Simulation summary

With WC, we obtain for a neutral Cu-on-Ir antisite defect (CuIr) in cubic NbIrCu4 (space group F-43m) (24-atom cell) a density of states N(E) averaged over approximately EF ± 0.4 eV of 0.446 states/eV per atom.
With DFT-r2SCAN, we obtain for a neutral N self-interstitial (N_i) in orthorhombic Al2NP (space group Pmn2_1) (32-atom cell, from the pure elements) a formation energy E_f of 0.67 eV.
Calculations on a sheet of Hf2ZrTiTe8 (space group C2/m) (1 layer) with r²SCAN+D3(BJ) yield an energy of cleavage of 0.37 J/m2.
With HISS, we obtain for a neutral Co vacancy in Ru2CoPtAl4 (space group Cmmm) (32-atom cell) a density of states N(E) averaged over approximately EF ± 0.4 eV of 0.211 states/eV per atom, a spin polarisation of the electronic states near the Fermi level of -2.91 %, a total magnetization of the cell of 3.439 Bohr magnetons and a max. atomic spin moment ms of 1.627 Bohr magnetons.
With DFT-r2SCAN, we obtain for a neutral N monovacancy (VN) (next to 2 Al and 2 B) in tetragonal AlBN2 (space group P-4m2) (32-atom cell, from the pure elements) a formation energy E_f of 5.32 eV.
With DFT-PBEsol, we obtain for a neutral Li monovacancy (VLi) (site 2 of 3) in rhombohedral Li5Tl2 (space group R-3m) (28-atom cell) a density of states N(E) averaged over approximately EF ± 0.4 eV of 0.371 states/eV per atom.
With BLYP, we obtain for hexagonal SrPdP (space group P6_3/mmc) (remark: doubtful: it includes the strain energy of another functional's geometry) an E_f of -1.03 eV per atom.
With r²SCAN+rVV10, we obtain for rhombohedral ScIn3GaN5(11-20) (space group R3m) (3.4 Å film) an electron affinity (EA) of 3.43 eV.
With DFT-HSE06, we obtain for a neutral Y monovacancy (VY) in trigonal Mg3Y3PdGa2 (space group P31m) (27-atom cell) a density of states N(E) averaged over approximately EF ± 0.4 eV of 0.616 states/eV per atom.
Calculations on rhombohedral La2Pd6P(0001) (space group R-3m) (5.7 Å film) with DFT-PBEsol yield a work function of 4.43 eV.
With DFT-PBEsol, we obtain for a neutral Fe monovacancy (VFe) in tetragonal Hf4FeZn3 (space group P4/mmm) (32-atom cell, from the pure elements) a formation energy E_f of 1.55 eV.
Calculations on a neutral Ru-on-B antisite defect (RuB) in cubic TaRu3B (space group Pm-3m) (40-atom cell, from the pure elements) with BLYP (remark: doubtful: it includes the strain energy of another functional's geometry) yield a formation energy E_f of 7.15 eV.
Calculations on tetragonal AgIn2AsSe2(100) (space group I-4m2) (8.5 Å film) with GAM yield a work function of 4.66 eV.
Calculations on monoclinic MgZnGe4O10 (space group C2) with DFT-r2SCAN yield an E_f of -1.96 eV per atom.
With DFT-r2SCAN, we obtain for monoclinic LaSe2(001) (space group P2_1/c) (8.4 Å film) a calculated band gap Eg of 1.81 eV. Experiment gives LaSe2 (P21/c) a band gap of 1.06 eV (film, optical transmission).
Calculations on cubic Mo6PtAg (space group Pm-3) with HSE12s yield a density of states N(E) averaged over approximately EF ± 0.4 eV of 0.771 states/eV per atom.